Simulation summary

formula  space group  case  method  remark  result  experiment
CrZn<sub>2</sub>P<sub>2</sub>O<sub>9</sub>  C2, No. 5  -  r2SCAN  -  largest spin moment on one atom 2.110 μB  -
Cr<sub>2</sub>Fe<sub>2</sub>NiO<sub>8</sub>  Cmce, No. 64  -  PBE+U  -  largest spin moment on one atom 4.260 μB  -
MnTiO<sub>4</sub>  Cmmm, No. 65  -  PBEsol  -  largest spin moment on one atom 2.683 μB  -
Fe<sub>2</sub>CdO<sub>4</sub>  I4<sub>1</sub>/amd, No. 141  under biaxial strain of +1% in the (001) plane  PBEsol  -  largest spin moment on one atom 3.688 μB; energy relative to the unstrained cell 0.703 meV/atom; mean in-plane stress, positive in tension 1.126 GPa  -
ilmenite FeTiO<sub>3</sub>  R-3, No. 148  uniaxially strained by +2% along [0001]  HSEsol  -  largest spin moment on one atom 3.668 μB  unstrained FeTiO3 (ilmenite, R-3): ordered moment = 4 μB (for Fe)
Co<sub>2</sub>Li<sub>2</sub>O<sub>3</sub>  P4<sub>3</sub>2<sub>1</sub>2, No. 96  -  PBE+U  -  largest spin moment on one atom 2.580 μB  -
Bi2AlFeO6  R3  -1.5% uniaxial strain along [0001]  PBEsol  not the ground state  largest spin moment on one atom 3.949 μB; energy relative to the unstrained cell 1.403 meV/atom; uniaxial stress, positive in tension -2.394 GPa  -
MnLaF<sub>6</sub>  P4<sub>2</sub>/mcm, No. 132  -  PBE+U  -  largest spin moment on one atom 3.830 μB  -
CoFeCd<sub>3</sub>O<sub>6</sub>  R-3c, No. 167  -  r2SCAN  -  largest spin moment on one atom 4.060 μB  -
SrCo3O4  Pm-3m  -  PBE  -  largest spin moment on one atom 2.536 μB; shear modulus (Hill average) 26.69 GPa; Young's modulus (Hill average) 75.24 GPa; elastic constant C11 183.2 GPa; elastic constant C12 116.3 GPa; elastic constant C44 22.94 GPa  -
Fe<sub>3</sub>MnLi<sub>4</sub>O<sub>8</sub>  P-1, No. 2  -  PBE+U  -  largest spin moment on one atom 4.270 μB  -
HgMnSSe  P3m1, No. 156  -  PBE  -  largest spin moment on one atom 4.801 μB  -
Ba6ZnV2O12  C2/m  -  PBE+U  -  largest spin moment on one atom 0.000 μB  -
FeCr<sub>3</sub>O<sub>6</sub>  R3, No. 146  -  PBEsol  -  largest spin moment on one atom 3.993 μB  -
Ni<sub>3</sub>Cr<sub>4</sub>YO<sub>12</sub>  Im-3, No. 204  -  r2SCAN  -  largest spin moment on one atom 2.700 μB  -
AlFeIn<sub>2</sub>O<sub>6</sub>  C2/m, No. 12  -  PBEsol  doubtful  largest spin moment on one atom 1.872 μB  -
NiClI  -  nanosheet  PBEsol  -  largest spin moment on one atom 1.301 μB  -
VZrSr<sub>2</sub>O<sub>6</sub>  P4/mmm, No. 123  under biaxial strain of +1.5% in the (001) plane  HSE06  -  largest spin moment on one atom 0.881 μB  -
Nb<sub>2</sub>NiO<sub>6</sub>  P-1, No. 2  at the lattice parameters of NiV<sub>2</sub>O<sub>6</sub>  PBEsol  -  largest spin moment on one atom 1.404 μB  -
Ni<sub>2</sub>Ru<sub>2</sub>V<sub>9</sub>Ge  I4/mcm, No. 140  -  PBE  -  largest spin moment on one atom 0.000 μB  -
Rb4MnNi2O6  C2/m  -  PBE+U  -  largest spin moment on one atom 3.780 μB  -
CrCd<sub>2</sub>O<sub>4</sub>  Fmmm, No. 69  -  r2SCAN  not the ground state  largest spin moment on one atom 1.825 μB  -
Al<sub>9</sub>CrCa  P6<sub>3</sub>/mmc, No. 194  -  PBE  -  largest spin moment on one atom 1.600 μB  -
pyrochlore Mn<sub>2</sub>Y<sub>2</sub>O<sub>7</sub>  -  FM  PBEsol  -  largest spin moment on one atom 2.775 μB  -
ZnPdEu  Pnma, No. 62  -  PBE+U  -  largest spin moment on one atom 6.740 μB  -
Ni<sub>2</sub>BaP<sub>2</sub>O<sub>8</sub>  R-3, No. 148  under biaxial strain of +1.5% in the (10-10) plane  r2SCAN  -  largest spin moment on one atom 1.690 μB  unstrained Ni2BaP2O8 (R-3): ordered moment = 2 μB (for Ni, 4.2 K, neutron diffraction)
ilmenite-type SnMnO<sub>3</sub>  -  under biaxial strain of +1.5% in the (0001) plane  mBJ  -  largest spin moment on one atom 4.614 μB  -
RhMn<sub>3</sub>Li<sub>2</sub>O<sub>8</sub>  R-3m, No. 166  -  PBE+U  -  largest spin moment on one atom 3.570 μB  -
CrSi<sub>2</sub>  Fm-3m, No. 225  -  HSEsol  -  largest spin moment on one atom 3.406 μB  -
MnMgO<sub>2</sub>  C2/m, No. 12  -  r2SCAN  -  largest spin moment on one atom 4.483 μB  -
NiLu<sub>3</sub>O<sub>6</sub>  Cmc2<sub>1</sub>, No. 36  -  PBE+U  -  largest spin moment on one atom 2.040 μB  -
Mn<sub>4</sub>ZnCdO<sub>8</sub>  F222, No. 22  under biaxial strain of +1.5% in the (001) plane  LDA+U  -  largest spin moment on one atom 3.802 μB  -